When Cd2SnMgS4 (Pmm2) is calculated with DFT (PBE), the volume is 29 Å^3/atom.
When PdAu (R-3m) (under biaxial strain of +0.5% in the (0001) plane) is calculated with EAM (force field), the volume is 16 Å^3/atom.
When RuCo2PtSi8 (P4/mmm) is calculated with SevenNet-l3i5 (machine-learned potential) (remark: doubtful: it relaxed to a cell whose proportions differ from the given one's by over 8%), the volume is 14 Å^3/atom.
When SnSi3Ge4 (Cm) (under biaxial strain of +1.5% in the (100) plane) is calculated with r2SCAN meta-GGA, the volume is 24 Å^3/atom.
When Tm2V2O7 pyrochlore is calculated with PBE+U, the volume is 11 Å^3/atom.
We ran r2SCAN meta-GGA on InSc3N4 (Pmm2) (under biaxial strain of +2% in the (001) plane) and found that its volume is 14 Å^3/atom.
When MnSe2O6 (P21/c) is calculated with DFT (PBE), the volume is 15 Å^3/atom.
When PtCuAl4 (I422) is calculated with DFT (PBE), the volume is 16 Å^3/atom.
When AlGa3Sb4 (P-43m) (under biaxial strain of -2.4% in the (110) plane) is calculated with MACE-MPA-0+D3(BJ) (machine-learned potential), the volume is 28 Å^3/atom.
When LaCrGe3 (P63/mmc) is calculated with DFT (PBE), the volume is 19 Å^3/atom. As measured, it has a volume of 19.20 Å³/atom (295 K, diffraction).
When Ag4Cu3Al (Pmm2) (under biaxial strain of +3% in the (100) plane) is calculated with DFT (PBEsol), the volume is 15 Å^3/atom.
When chalcopyrite CuInS2 (I-42d) is calculated with DFT (PBE), the volume is 22 Å^3/atom. Measurements on it find a volume of 21.22 Å³/atom (diffraction).
When TiMoHf2 (Fm-3m) is calculated with PET-OMat-S (machine-learned potential), the volume is 19 Å^3/atom.
We ran PBEsol+D3 on Ga4Te2SeS (P3m1) and found that its volume is 26 Å^3/atom.
When MnFePt2 (Pmmm) is calculated with DFT (PBEsol), the volume is 14 Å^3/atom.
When monoclinic barium bismuthate (C2/m) is calculated with DFT (PBE), the volume is 18 Å^3/atom. In the lab, it shows a volume of 16.42 Å³/atom (diffraction).